With DFT (PBEsol), we obtain for orthorhombic LaPdPtGe2 in F222 (F222 ordering) an E_f of -0.90 eV atom⁻¹. With r2SCAN meta-GGA, we obtain for monoclinic Sr2ZnN2O8 in C2/m an E_f of -1.35 eV atom⁻¹. With GW (G0W0 from HSE06), we obtain for cubic He in Fm-3m (at 4 GPa) a calculated band gap of 27.64 eV. With DFT (PBEsol), we obtain for monoclinic Mn2SiGe in P2_1 a total magnetic moment per atom of 0.49 μ_B/atom. Measurements on MnSi0.5Ge0.5 (alloy, B20 cubic chiral, P213) find a saturation moment per atom of 0.5 μB (high-field magnetization). With HSE06 hybrid DFT, we obtain for TiRuAl2 in F-43m (+0.75% biaxial strain in the (111) plane) a cell volume per atom of 14.3 Å³/atom. Calculations on trigonal CsKSn2As2 in P3m1 with r2SCAN meta-GGA yield a hole conductivity effective mass (directional harmonic mean) of 0.329 m_0, an isotropic shear modulus μ (Hill approximation) of 17.22 GPa, a Young's modulus (Voigt–Reuss–Hill average) of 42.77 GPa, an elastic stiffness c11 of 53.34 GPa and an elastic stiffness c12 of 17.44 GPa. With MACE-MPA-0 (machine-learned potential), we obtain for tetragonal Ca2CrO4 in I4/mmm a cell volume per atom of 12.2 Å³/atom. With HSE06 hybrid DFT, we obtain for hexagonal PbCN2 in P6_3/mmc a calculated minimum direct band gap of 2.996 eV. With AM05, we obtain for orthorhombic YScAlN3 in Imm2 (remark: doubtful: it includes the strain energy of another functional's geometry) an E_f of -1.66 eV atom⁻¹. With r2SCAN meta-GGA, we obtain for tetragonal Rb2CoF4 in I4/mmm a total magnetic moment per atom of 0.43 μ_B/atom. With r2SCAN meta-GGA, we obtain for tetragonal Ba2CoCuN in P4/mmm a B0 of 61 GPa. Calculations on trigonal LaLuGeN2O2 in P3m1 with r2SCAN meta-GGA yield a cell volume per atom of 16.6 Å³/atom. Calculations on La2FeAlO6 in P4/mmm with r2SCAN+SOC yield a total magnetic moment per atom of 0.50 μ_B/atom. Calculations on MgZrRuRh in P-43m with r2SCAN+rVV10 (remark: doubtful: it includes the strain energy of another functional's geometry) yield an E_f of -0.59 eV atom⁻¹. With HISS+SOC, we obtain for orthorhombic MoPtGa in Cmmm (remark: doubtful: it relaxed to a cell whose proportions differ from the given one's by over 8%) a near-Fermi-level density of states (DOS, window half-width ≈ 0.2 eV) of 0.250 states/eV per atom. Calculations on orthorhombic RuFeIr4 in Pmmm with DFT-LDA yield a total magnetic moment per atom of 0.23 μ_B/atom. With r2SCAN meta-GGA, we obtain for monoclinic YSc2In2N5 in C2/c a ΔE vs. Imm2 order of -1.753 meV atom⁻¹. Calculations on orthorhombic Ag2HgSnTe4 in Pmm2 with PBEsol+D3(BJ) (remark: doubtful: it includes the strain energy of another functional's geometry) yield a ΔE vs. I-42m order of 23.82 meV atom⁻¹. With r2SCAN meta-GGA, we obtain for trigonal B2Al2NP3 in P3m1 (ε_[11-20] = +0.5%, uniaxial) a cell volume per atom of 13.5 Å³/atom. Calculations on monoclinic NaLiPb2S3 in Cm with PET-MAD-S 1.6 (machine-learned potential) yield a B0 of 24 GPa. With Vashishta (force field), we obtain for coesite (SiO2) in C2/c (+2% (100) biaxial strain) an E(ε) − E(0) of 2.476 meV atom⁻¹ and an average in-plane stress (σxx + σyy)/2 (tensile > 0) of 1.613 GPa. With DFT (PBEsol), we obtain for monoclinic Cs4IrS4 in C2/m (remark: not the ground state) a lattice constant a of 11.13 Å, a b lattice parameter of 7.853 Å, a cell parameter along the c axis of 7.187 Å, a density of 4.591 g/cc, a mean nearest-neighbor separation of 2.792 Å and a conventional unit cell angle β of 101.1 degrees. Calculations on hexagonal WO3 in P6/mmm ([1-100]–[0001] shear strain: +1.12%) with SOGGA yield a calculated minimum direct band gap of 1.345 eV. When unstrained WO3 (P21/c) is measured, the smallest direct gap is 3.5 eV (direct optical gap, photoelectrochemical). Calculations on In4Ga2AlP7 in R3m (+1% uniaxial strain along [1-100]) with DFT (PBEsol) yield an electron band mass of 0.09 m_0.